O20 P5 Rb3 Ti3 (Pca21) by r²SCAN+rVV10 => lattice parameter along the a axis 18.224 angstrom, unit-cell parameter b 6.302 angstrom, cell parameter along the c axis 14.768 angstrom; vs experiment: a = 18.297, b = 6.304, c = 14.794 Å (orthorhombic, single crystal, 296.15 K, single-crystal XRD, on the paper's own axes)
vulcanite CuTe by rVV10 => lattice parameter along the a axis 3.294 angstrom, unit-cell parameter b 4.047 angstrom, cell parameter along the c axis 7.128 angstrom; vs experiment: a = 3.1, b = 4.02, c = 6.86 Å (diffraction, on the paper's own axes)
clinopyroxene CaMgSi2O6 by RPBE => lattice parameter along the a axis 10.023 angstrom, unit-cell parameter b 9.168 angstrom, cell parameter along the c axis 5.399 angstrom, crystallographic angle β 107.07 deg; vs experiment: a = 9.747, b = 8.932, c = 5.249 Å (powder XRD, on the paper's own axes)
Ba1 O6 Sr1 Ti2 (Fm-3m) by HSE06+D3 => lattice parameter along the a axis 7.806 angstrom
Ru2Ge3 (P-4c2) by GGA-PBEsol => lattice parameter along the a axis 5.711 angstrom, cell parameter along the c axis 9.228 angstrom; vs experiment: a = 5.709 Å (tetragonal Ru2Si3 type, x-ray diffraction)
BeI2 (I41/acd) by HSE (remark: it relaxed far from the starting structure) => lattice parameter along the a axis 13.085 angstrom, cell parameter along the c axis 21.118 angstrom; vs experiment: a = 12.19, c = 21.325 Å (diffraction)
Ag1 I2 O8 V1 (Pccn) by r²SCAN+rVV10 => lattice parameter along the a axis 10.666 angstrom, unit-cell parameter b 17.153 angstrom, cell parameter along the c axis 14.080 angstrom
Cs2 Cu1 Nb1 Se4 (Fddd) by r²SCAN+D3 => lattice parameter along the a axis 5.777 angstrom, unit-cell parameter b 14.504 angstrom, cell parameter along the c axis 25.303 angstrom; vs experiment: a = 5.804, b = 14.486, c = 25.418 Å (293 K, diffraction, on the paper's own axes)
CaNb2O6 (Pbcn) by r²SCAN => lattice parameter along the a axis 15.001 angstrom, unit-cell parameter b 5.784 angstrom, cell parameter along the c axis 5.218 angstrom; vs experiment: a = 14.94, b = 5.73, c = 5.22 Å (single crystal, single-crystal X-ray photographs, on the paper's own axes)
Mo1 Na2 O4 (Fd-3m) by B3LYP => lattice parameter along the a axis 9.171 angstrom; vs experiment: a = 9.108 Å (spinel, 298 K)
spinel CdCr2S4 by HSE => lattice parameter along the a axis 10.283 angstrom; vs experiment: a = 10.243 Å (spinel)
Ge1 K4 P4 S12 (C2/c) by r²SCAN-L => lattice parameter along the a axis 12.215 angstrom, unit-cell parameter b 7.873 angstrom, cell parameter along the c axis 23.343 angstrom, crystallographic angle β 100.21 deg
Ga1 S9 Sb1 Sm4 (Aea2) by PBE+D3 => lattice parameter along the a axis 13.597 angstrom, unit-cell parameter b 13.907 angstrom, cell parameter along the c axis 14.115 angstrom; vs experiment: a = 13.64, b = 13.983, c = 14.166 Å (293 K, diffraction, on the paper's own axes)
D023 HfAl3 (I4/mmm) by r²SCAN+D3 => lattice parameter along the a axis 3.955 angstrom, cell parameter along the c axis 16.975 angstrom; vs experiment: a = 3.98 Å (ZrAl3 type (DO23), slightly Al-rich)
Rh1 Sb3 (Im-3) by HSE => lattice parameter along the a axis 9.263 angstrom; vs experiment: a = 9.232 Å (skutterudite, 298 K)
Cs2 Hg3 I8 (Cm) by B3LYP (remark: it relaxed far from the starting structure) => lattice parameter along the a axis 7.887 angstrom, unit-cell parameter b 23.378 angstrom, cell parameter along the c axis 8.893 angstrom, crystallographic angle β 110.68 deg
Cl1 Na1 O3 (P213) by SCAN => lattice parameter along the a axis 6.486 angstrom; vs experiment: a = 6.58 Å (G0_1 (Cl1 Na1 O3 type), diffraction)
Heusler Ru2MnSi (Fm-3m) by rVV10 => lattice parameter along the a axis 5.944 angstrom; vs experiment: a = 5.887 Å (powder)
Cd1 Cu3 O12 Ti4 (Im-3) by HSE => lattice parameter along the a axis 7.372 angstrom; vs experiment: a = 7.39 Å (diffraction)
Na2 S6 Sn2 Zn1 (Fdd2) by OFR2 => lattice parameter along the a axis 12.970 angstrom, unit-cell parameter b 23.382 angstrom, cell parameter along the c axis 7.233 angstrom; vs experiment: a = 12.951, b = 23.58, c = 7.285 Å (293 K, diffraction, on the paper's own axes)
Au1 La1 Sb2 (P4/nmm) by PBE0 => lattice parameter along the a axis 4.417 angstrom, cell parameter along the c axis 10.710 angstrom; vs experiment: a = 4.434, c = 10.472 Å (tetragonal ZrCuSi2 type, powder XRD)
As1 H6 N1 O4 (I-42d) by revTPSS => lattice parameter along the a axis 7.602 angstrom, cell parameter along the c axis 8.233 angstrom; vs experiment: a = 7.679, c = 7.715 Å (tetragonal, paraelectric, 216 K)
Au1 Cl4 Rb1 (C2/c) by HSEsol => lattice parameter along the a axis 12.367 angstrom, unit-cell parameter b 5.861 angstrom, cell parameter along the c axis 9.918 angstrom, crystallographic angle β 101.39 deg; vs experiment: b = 5.902 Å (crystal structure determination, on the paper's own axes)
ZnAs (Pbca) by revPBE => lattice parameter along the a axis 5.792 angstrom, unit-cell parameter b 7.389 angstrom, cell parameter along the c axis 7.707 angstrom; vs experiment: a = 5.679, b = 7.277, c = 7.559 Å (powder, X-ray diffraction, on the paper's own axes)